Computed values

crystal; symmetry; case; functional; volume [Å³ per atom]; experiment
rhombohedral Cu₃Ca₂As; R3̄m; -; DFT (PBEsol); 17.1; -
rhombohedral COTe; R3m; under an applied pressure of 2 GPa; PBEsol+D3; 21.2; -
SnZn4Se5; I4/mmm; at 5 GPa; PET-MAD-S 1.6 (machine-learned potential); 19.3; -
Hf4MgN2Se; P-6m2; -; SevenNet-0 (machine-learned potential); 16.5; -
monoclinic C₃H₈ClNO₄; P2₁/c; under an applied pressure of 1 GPa; HSE06+D3; 8.6; C3H8ClNO4 (P21/c) at ambient pressure: volume = 9.71 Å³/atom (293 K, diffraction)
trigonal PoBiBr; P3m1; uniaxial strain ε = +3% along [112̄0]; HSE06+D3; 36.3; -
monoclinic HfGe₂Si₃N₈; Pm; -; DFT (PBEsol); 12.0; -
cubic ordered CaTe₀.₇₅S₀.₂₅; Pm3̄m; -; optB88-vdW; 30.1; -